Comparing methods with experiment: volume

Na3LiMo2O8·6H2O (R3c)
- calculated, DFT-r2SCAN: 10.46 Å³/atom
- lab: 10.72 Å³/atom (diffraction)

C10H10O2S2 (C2/c)
- calculated, rVV10: 10.2 Å³/atom
- calculated, r2SCAN+rVV10: 10.11 Å³/atom
- calculated, HSE06+D3: 10.54 Å³/atom
- lab: 10.54 Å³/atom (153 K, diffraction)

K4Nb2S11 (Pca21)
- calculated, PBE0: 27.18 Å³/atom
- calculated, DFT-r2SCAN: 26.45 Å³/atom
- calculated, DFT-PBE: 27.74 Å³/atom
- lab: 25.87 Å³/atom (293 K, diffraction)

C7H6N2O5 (Cc)
- calculated, r2SCAN+rVV10: 9.51 Å³/atom
- lab: 10.44 Å³/atom (diffraction)

K2ZrO3 (Pnma)
- calculated, DFT-r2SCAN: 17.81 Å³/atom
- calculated, DFT-PBEsol: 17.6 Å³/atom
- calculated, DFT-HSE06: 18.01 Å³/atom
- lab: 18.20 Å³/atom (diffraction)

EuGa2 (P6/mmm)
- calculated, DFT-r2SCAN: 23.75 Å³/atom
- calculated, DFT-PBE: 23.97 Å³/atom
- calculated, DFT-PBEsol: 21.62 Å³/atom
- lab: 24.63 Å³/atom (diffraction)

SmScSi (I4/mmm)
- calculated, MACE-MPA-0 (machine-learned potential): 23.7 Å³/atom
- calculated, DFT-r2SCAN: 23.78 Å³/atom
- calculated, DFT-PBEsol: 23.49 Å³/atom
- lab: 23.48 Å³/atom (diffraction)

wöhlerite (Na2Ca4ZrNbSi4O17F)
- calculated, DFT-r2SCAN: 12.78 Å³/atom
- lab: 12.74 Å³/atom (diffraction)

UPt2 (Cmcm)
- calculated, DFT-PBEsol: 18.6 Å³/atom
- calculated, DFT-r2SCAN: 19.67 Å³/atom
- calculated, DFT-PBE: 19.49 Å³/atom
- lab: 18.61 Å³/atom (diffraction)

C10H6BrNO2 (P-1)
- calculated, r2SCAN+rVV10: 11.39 Å³/atom
- lab: 11.86 Å³/atom (122 K, diffraction)

CaIr2P2 (P3121)
- calculated, DFT-r2SCAN: 17.82 Å³/atom
- calculated, DFT-PBE: 18.16 Å³/atom
- lab: 17.74 Å³/atom (diffraction)

C7H7CuNO6 (C2/c)
- calculated, r2SCAN+rVV10: 8.9 Å³/atom
- lab: 9.90 Å³/atom (298 K, diffraction)